Simulation summary

Crystal & Symmetry & System & Method & Remark & Result & experiment \\
\hline
CoPtGe$_2$Si$_2$ & No. 166 & - & DFT (r2SCAN) & - & resistivity from phonons at 300 K (in the basal plane) 18.45 μΩ cm; resistivity from phonons at 300 K (along c) 29.73 μΩ cm; electron-phonon coupling constant λ 0.425; electrons' mean free path at 300 K 8.888 nm & - \\
MoRu$_3$ & No. 194 & - & DFT-PBEsol & - & resistivity from phonons at 300 K (in the basal plane) 25.44 μΩ cm; resistivity from phonons at 300 K (along c) 12.52 μΩ cm; electron-phonon coupling constant λ 0.650; electrons' mean free path at 300 K 4.238 nm & - \\
CaF2-type CoSi$_2$ & - & -1% (001) biaxial strain & DFT-PBEsol & - & resistivity from phonons at 300 K (in the basal plane) 9.120 μΩ cm; resistivity from phonons at 300 K (along c) 8.679 μΩ cm; electron-phonon coupling constant λ 0.379; electrons' mean free path at 300 K 10.93 nm & unstrained CoSi2 (Fm-3m): resistivity 15 μΩ cm (single crystal, 298 K, high residual resistivity from defects); unstrained CoSi2 (fluorite, Fm-3m): resistivity 15 μΩ cm (298 K, approximate) \\
ZrRu4Zn2Ge & P4/mmm & - & DFT (r2SCAN) & - & resistivity from phonons at 300 K (in the basal plane) 22.33 μΩ cm; resistivity from phonons at 300 K (along c) 29.22 μΩ cm; electron-phonon coupling constant λ 0.412; electrons' mean free path at 300 K 3.967 nm & - \\
Ti$_2$CuNi$_3$Al$_2$ & No. 115 & - & DFT (r2SCAN) & - & resistivity from phonons at 300 K (in the basal plane) 43.08 μΩ cm; resistivity from phonons at 300 K (along c) 41.85 μΩ cm; electron-phonon coupling constant λ 0.504; electrons' mean free path at 300 K 2.982 nm & - \\
rock-salt HfN & Fm-3m & +1.6% uniaxial strain along [111] & DFT-PBEsol & - & resistivity from phonons at 300 K (in the basal plane) 11.53 μΩ cm; resistivity from phonons at 300 K (along c) 11.42 μΩ cm; electron-phonon coupling constant λ 0.722; electrons' mean free path at 300 K 5.938 nm & unstrained HfN (Fm-3m): resistivity 33 μΩ cm (295 K, handbook value) \\
InGaTe$_2$ & No. 123 & external pressure of 6 GPa & DFT (r2SCAN) & - & resistivity from phonons at 300 K (in the basal plane) 18.33 μΩ cm; resistivity from phonons at 300 K (along c) 16.37 μΩ cm; electron-phonon coupling constant λ 0.645; electrons' mean free path at 300 K 8.897 nm & - \\
Zr$_3$ZnPtNiAl$_3$ & No. 174 & - & DFT-PBEsol & doubtful & resistivity from phonons at 300 K (in the basal plane) 539.5 μΩ cm; resistivity from phonons at 300 K (along c) 89.56 μΩ cm; electron-phonon coupling constant λ 0.495; electrons' mean free path at 300 K 2.220 nm & - \\
Ni$_2$CuIn & No. 119 & - & DFT (r2SCAN) & - & resistivity from phonons at 300 K (in the basal plane) 7.975 μΩ cm; resistivity from phonons at 300 K (along c) 5.978 μΩ cm; electron-phonon coupling constant λ 0.179; electrons' mean free path at 300 K 12.53 nm & - \\
Ti$_4$SbN$_2$S & No. 187 & using the Ti$_4$AsN$_2$S cell parameters & DFT (r2SCAN) & - & resistivity from phonons at 300 K (in the basal plane) 17.84 μΩ cm; resistivity from phonons at 300 K (along c) 28.24 μΩ cm; electron-phonon coupling constant λ 0.276; electrons' mean free path at 300 K 8.852 nm & - \\
Ca2PdN2 & I4/mmm & - & DFT-PBEsol & - & resistivity from phonons at 300 K (in the basal plane) 36.93 μΩ cm; resistivity from phonons at 300 K (along c) 35.23 μΩ cm; electron-phonon coupling constant λ 0.389; electrons' mean free path at 300 K 4.995 nm & - \\
Sr$_2$Rh$_3$Zn & No. 166 & - & DFT (r2SCAN) & - & resistivity from phonons at 300 K (in the basal plane) 45.74 μΩ cm; resistivity from phonons at 300 K (along c) 110.1 μΩ cm; electron-phonon coupling constant λ 0.570; electrons' mean free path at 300 K 5.550 nm & - \\
Zr$_3$Ti$_3$Ge$_2$Si & No. 189 & - & DFT (r2SCAN) & - & resistivity from phonons at 300 K (in the basal plane) 80.25 μΩ cm; resistivity from phonons at 300 K (along c) 25.45 μΩ cm; electron-phonon coupling constant λ 0.252; electrons' mean free path at 300 K 5.736 nm & - \\
Ta2C & P-31m & - & DFT (r2SCAN) & - & resistivity from phonons at 300 K (in the basal plane) 36.40 μΩ cm; resistivity from phonons at 300 K (along c) 23.80 μΩ cm; electron-phonon coupling constant λ 0.364; electrons' mean free path at 300 K 6.460 nm & Ta2C (hexagonal): resistivity 80 μΩ cm \\
ZnAg & No. 166 & using the AuAg cell parameters & DFT (r2SCAN) & - & resistivity from phonons at 300 K (in the basal plane) 10.13 μΩ cm; resistivity from phonons at 300 K (along c) 8.942 μΩ cm; electron-phonon coupling constant λ 0.703; electrons' mean free path at 300 K 9.691 nm & unstrained ZnAg (phase not stated): resistivity 6.2 μΩ cm (298 K) \\
Au$_6$Cu & No. 123 & - & DFT (r2SCAN) & - & resistivity from phonons at 300 K (in the basal plane) 6.275 μΩ cm; resistivity from phonons at 300 K (along c) 6.258 μΩ cm; electron-phonon coupling constant λ 0.191; electrons' mean free path at 300 K 26.21 nm & - \\
Y$_2$ScAg & No. 99 & using the Y$_2$ScZn cell parameters & DFT (r2SCAN) & - & resistivity from phonons at 300 K (in the basal plane) 72.11 μΩ cm; resistivity from phonons at 300 K (along c) 190.9 μΩ cm; electron-phonon coupling constant λ 0.777; electrons' mean free path at 300 K 1.657 nm & - \\
Pd$_5$AuCu$_2$ & No. 139 & - & DFT (r2SCAN) & doubtful & resistivity from phonons at 300 K (in the basal plane) 7.113 μΩ cm; electron-phonon coupling constant λ 0.250; electrons' mean free path at 300 K 15.17 nm & - \\
Pd$_2$Cu & No. 194 & - & DFT (r2SCAN) & - & resistivity from phonons at 300 K (in the basal plane) 6.251 μΩ cm; resistivity from phonons at 300 K (along c) 8.503 μΩ cm; electron-phonon coupling constant λ 0.232; electrons' mean free path at 300 K 12.61 nm & - \\
Ti3HfAl8 & P3m1 & - & DFT (r2SCAN) & doubtful & resistivity from phonons at 300 K (in the basal plane) 35.27 μΩ cm; resistivity from phonons at 300 K (along c) 24.05 μΩ cm; electron-phonon coupling constant λ 0.127; electrons' mean free path at 300 K 15.06 nm & - \\
Lu$_2$SbTe & No. 160 & - & DFT (r2SCAN) & - & resistivity from phonons at 300 K (in the basal plane) 58.21 μΩ cm; resistivity from phonons at 300 K (along c) 243.6 μΩ cm; electron-phonon coupling constant λ 0.584; electrons' mean free path at 300 K 3.339 nm & - \\
Zr$_2$LiAu & No. 123 & using the Zr$_2$PdAu cell parameters & DFT-PBEsol & doubtful & resistivity from phonons at 300 K (in the basal plane) 39.72 μΩ cm; resistivity from phonons at 300 K (along c) 43.15 μΩ cm; electron-phonon coupling constant λ 1.075; electrons' mean free path at 300 K 2.145 nm & - \\
Cu$_3$GeS$_4$ & No. 121 & - & DFT-PBEsol & - & resistivity from phonons at 300 K (in the basal plane) 26.72 μΩ cm; resistivity from phonons at 300 K (along c) 27.35 μΩ cm; electron-phonon coupling constant λ 0.241; electrons' mean free path at 300 K 8.407 nm & - \\
hexagonal Ag$_{3}$Ru$_{3}$MoTa & P-6m2 & on the lattice of TaMoRu3Pt3 & DFT-PBEsol & - & resistivity from phonons at 300 K (in the basal plane) 69.92 μΩ cm; resistivity from phonons at 300 K (along c) 71.12 μΩ cm; electron-phonon coupling constant λ 0.970; electrons' mean free path at 300 K 2.522 nm & - \\
ZrNi2Zn3 & P6/mmm & - & DFT (r2SCAN) & - & resistivity from phonons at 300 K (in the basal plane) 47.48 μΩ cm; resistivity from phonons at 300 K (along c) 18.45 μΩ cm; electron-phonon coupling constant λ 0.826; electrons' mean free path at 300 K 4.521 nm & - \\
Y$_2$Pt$_3$Si & No. 166 & using the Y$_2$Rh$_3$Si cell parameters & DFT (r2SCAN) & - & resistivity from phonons at 300 K (in the basal plane) 30.97 μΩ cm; resistivity from phonons at 300 K (along c) 12.07 μΩ cm; electron-phonon coupling constant λ 0.463; electrons' mean free path at 300 K 7.022 nm & - \\
ScSbTe & No. 129 & using the ScSbSe cell parameters & DFT (r2SCAN) & - & resistivity from phonons at 300 K (in the basal plane) 10.65 μΩ cm; resistivity from phonons at 300 K (along c) 82.93 μΩ cm; electron-phonon coupling constant λ 0.316; electrons' mean free path at 300 K 11.90 nm & - \\
BaPt$_3$Cu$_2$ & No. 191 & - & DFT (r2SCAN) & - & resistivity from phonons at 300 K (in the basal plane) 20.36 μΩ cm; resistivity from phonons at 300 K (along c) 16.74 μΩ cm; electron-phonon coupling constant λ 0.209; electrons' mean free path at 300 K 14.32 nm & - \\
Pt$_2$Zn$_2$Si & No. 164 & - & DFT (r2SCAN) & - & resistivity from phonons at 300 K (in the basal plane) 11.32 μΩ cm; resistivity from phonons at 300 K (along c) 20.80 μΩ cm; electron-phonon coupling constant λ 0.458; electrons' mean free path at 300 K 8.808 nm & - \\
LaZnSi & I-4m2 & on the lattice of LaAuSi & DFT-PBEsol & - & resistivity from phonons at 300 K (in the basal plane) 122.0 μΩ cm; resistivity from phonons at 300 K (along c) 98.59 μΩ cm; electron-phonon coupling constant λ 0.890; electrons' mean free path at 300 K 3.344 nm & - \\
CaCuSi$_3$ & No. 107 & using the CaPtSi$_3$ cell parameters & DFT-PBEsol & - & resistivity from phonons at 300 K (in the basal plane) 11.48 μΩ cm; resistivity from phonons at 300 K (along c) 49.34 μΩ cm; electron-phonon coupling constant λ 0.402; electrons' mean free path at 300 K 11.86 nm & - \\
MoN & No. 194 & +0.75% uniaxial deformation along [0001] & DFT (r2SCAN) & - & resistivity from phonons at 300 K (in the basal plane) 13.70 μΩ cm; resistivity from phonons at 300 K (along c) 57.56 μΩ cm; electron-phonon coupling constant λ 0.735; electrons' mean free path at 300 K 4.548 nm & - \\